Computed values

* Na6UMo4O18 in P-1, No. 2: r²SCAN voltage for the loosest Na atom 5.18 V, volume that the loosest Na atom takes up 24.7 Å³, binding energy of the loosest Na atom 5.18 eV, change of the cell's net moment with one Na atom removed 1 μB
* TiV3O9 in C2/m, No. 12: r²SCAN+U shear modulus 58 GPa, Young's modulus 154 GPa
* α-titanium in P63/mmc, No. 194, (11-22) face: r²SCAN surface energy 2.27 J/m² [experiment: Ti (P63/mmc): mean surface energy 1.7 J/m²]
* Mo2GaB in P63/mmc, No. 194: r²SCAN net magnetic moment 0.00 μB per atom
* LaY in R3m, No. 160, (01-12) face: r²SCAN surface energy 0.87 J/m²
* Y2Zr2N3 in C2/m: GGA-PBEsol bulk modulus 160 GPa
* Th3Ru in Cmcm, (010) surface: r²SCAN adsorption energy of H2O by r2SCAN -0.64 eV, adsorption energy of NH3 by r2SCAN -0.70 eV, adsorption energy of H2O less that of NH3 by r2SCAN 0.058 eV
* zinc-blende cobalt monoxide in F-43m, No. 216, V_O^× center: r²SCAN change of the net moment by a vacancy 0.00 μB
* CuGePSe in R3m, No. 160, (01-12) face: r²SCAN surface energy 0.51 J/m²
* ZrO2 (zirconium dioxide) in P42/nmc, No. 137: HSE calculated least direct gap 5.84 eV, density 6.11 g/cm³, energy above competing phases 33 meV/atom [experiment: density 6.1 g/cm³ (tetragonal, high-temperature form); ZrO2 (tetragonal, P42/nmc): smallest direct gap 5.87 eV (film, nanostructure, 5 nm layers in Al2O3 nanolaminate, Al2O3 absorption subtracted, optical transmission and reflection)]
* brownmillerite-type Sr2In2O5: r²SCAN+rVV10 volume 15.4 Å³ per atom [experiment: volume 15.46 Å³/atom (diffraction)]
* BaCu9Ge4 in I4/mcm: GGA-PBEsol bulk modulus 119 GPa
* NaBi5Ta4O18 in Cm, No. 8: derived from HSE06, and from the study of self-trapping (r²SCAN, with the carrier's self-interaction removed), with any spin-orbit correction calculated band gap, with any spin-orbit shift, less the depth of the self-trapped hole's level 2.37 eV
* Nd3Ni2Ga3 in Cmcm, No. 63: r²SCAN (remark: 4f moments left out) net magnetic moment 0.00 μB per atom
* TmZr3 in P63/mmc, No. 194: r²SCAN shear modulus 44 GPa, Young's modulus 113 GPa
* Hf2ZrN4 in Cmcm: r²SCAN+rVV10 net magnetic moment 0.00 μB per atom
* MgZrN2 in R-3m, No. 166: the study of doping limits (r²SCAN, against HSE06's band edges) p-type doping limit above the valence-band top 1.39 eV, n-type doping limit below the conduction-band bottom -0.19 eV
* LuY2O2Se2Br in I4mm, (118) surface: r²SCAN surface energy 0.83 J/m²
* monoclinic InGaO3 in C2/m, No. 12, V_O^× center: r²SCAN+rVV10 with the RPA's correction energy of a vacancy of O with the RPA's correction 4.48 eV
* Ag16Cd7CrSi8O32 in C2, No. 5: r²SCAN largest atomic moment 2.86 μB, magnetisation 0.00 T, lead of parallel spins over the best other order -1 meV per magnetic atom
* B1 scandium monoselenide: r²SCAN mean surface energy of the equilibrium shape 0.443 J/m², share of the equilibrium shape on its main form of face 100 %, flatness of the equilibrium shape 1, elongation of the equilibrium shape 1, formation energy of a 5 nm particle -1.718 eV per atom
* CdGeO3 (cadmium metagermanate) in C2/c, No. 15, (010) face: r²SCAN surface energy 0.74 J/m²
* MgB2O4 (magnesium metaborate) in P21/c, No. 14: HSE calculated band gap 8.10 eV
* InNb3O9 in C2/c, No. 15, (100) face: the study of adsorption in HSE06 (starting from r²SCAN's structures) adsorption energy of OH by HSE06 1.01 eV